Calculated properties

Task: estimate the r2SCAN+U result for AgCrVO4 (Pma2).
Answer: mean atomic volume 11 Å³ per atom

Q: What does r2SCAN give for Ni2Pd16B3 (C2/m)?
A: The mean atomic volume is 14 Å³ per atom.

Q: What does r2SCAN+rVV10 give for Bi2CoTe5 (I4/mmm)?
A: The mean atomic volume is 30 Å³ per atom.

Q: What does r2SCAN give for YMgCo2 (P2/m)?
A: The mean atomic volume is 18 Å³ per atom.

Q: What does r2SCAN+U give for Ni6V2O11 (P-3)?
A: The mean atomic volume is 12 Å³ per atom.

Q: What does r2SCAN give for NbMoO2 (Pmn21)?
A: The mean atomic volume is 13 Å³ per atom.

Task: estimate the HSE06+D3 result for CoSnF7 (P-1).
Answer: mean atomic volume 14 Å³ per atom

Task: estimate the r2SCAN+rVV10 result for Fe3S4 (Aem2).
Answer: mean atomic volume 16 Å³ per atom
In the lab, Fe3S4 (R-3m) shows a volume of 17.13 Å³/atom (diffraction).

Q: What does r2SCAN give for SmMo2Fe10 (Immm)?
A: The mean atomic volume is 14 Å³ per atom.

Task: estimate the r2SCAN+U result for paramontroseite VO2 (Pnma).
Answer: mean atomic volume 11 Å³ per atom
Experimentally, it has a volume of 11.21 Å³/atom (diffraction).

Task: estimate the r2SCAN result for FeIrPt2 (I4/mmm).
Answer: mean atomic volume 14 Å³ per atom

Q: What does r2SCAN+rVV10 give for wurtzite InAs (P63mc)?
A: The mean atomic volume is 28 Å³ per atom.
Measurements on InAs (F-43m) find a volume of 27.79 Å³/atom (diffraction).

Task: estimate the r2SCAN+rVV10 result for In3NbS6 (I-4m2).
Answer: mean atomic volume 22 Å³ per atom

Task: estimate the r2SCAN+rVV10 result for TaVSbTe6 (P2).
Answer: mean atomic volume 29 Å³ per atom

Q: What does r2SCAN+rVV10 give for Zr(HPO4)F2 (C2/m)?
A: The mean atomic volume is 13 Å³ per atom.

Q: What does r2SCAN give for Ga5RuO4 (P21/c)?
A: The mean atomic volume is 12 Å³ per atom.

Q: What does r2SCAN give for VAsO5 (C2)?
A: The mean atomic volume is 15 Å³ per atom.
As measured, VAsO5 (P21/c) has a volume of 11.92 Å³/atom (298 K, diffraction).

Q: What does r2SCAN give for Mg2NBr (R-3m)?
A: The mean atomic volume is 15 Å³ per atom.

Task: estimate the r2SCAN result for ScIn3O3 (P-3m1).
Answer: mean atomic volume 17 Å³ per atom

Task: estimate the r2SCAN result for Y2PtGe (Amm2).
Answer: mean atomic volume 23 Å³ per atom

Q: What does r2SCAN give for ZrNbMn4 (R3m)?
A: The mean atomic volume is 16 Å³ per atom.

Q: What does r2SCAN+rVV10 give for TlSb (P21/c)?
A: The mean atomic volume is 32 Å³ per atom.
In experiments on TlSb (Pm-3m), the volume is 28.76 Å³/atom (diffraction).

Q: What does r2SCAN+rVV10 give for BrF5 (Cmc21)?
A: The mean atomic volume is 14 Å³ per atom.

Q: What does r2SCAN give for ZrTiMn3Ni (R3m)?
A: The mean atomic volume is 15 Å³ per atom.

Task: estimate the r2SCAN result for CaTh2Sc (R-3m).
Answer: mean atomic volume 32 Å³ per atom

Q: What does r2SCAN+U give for LaMnHfO5 (P31m)?
A: The mean atomic volume is 13 Å³ per atom.

Task: estimate the r2SCAN result for BaPd3Si5 (Cm).
Answer: mean atomic volume 19 Å³ per atom

Task: estimate the r2SCAN+rVV10 result for CuCoSe2 (I-42d).
Answer: mean atomic volume 20 Å³ per atom

Q: What does PBEsol give for Co8Ge (I4/mmm)?
A: The mean atomic volume is 11 Å³ per atom.

Task: estimate the r2SCAN result for pyrochlore Ca2Sb2O7.
Answer: mean atomic volume 13 Å³ per atom
As measured, it has a volume of 12.27 Å³/atom (diffraction).

Task: estimate the r2SCAN result for Th2BeSi (R3m).
Answer: mean atomic volume 24 Å³ per atom

Task: estimate the r2SCAN result for GaPO4 (I41).
Answer: mean atomic volume 14 Å³ per atom
Experiment gives GaPO4 (P3121) a volume of 12.60 Å³/atom (173 K, diffraction).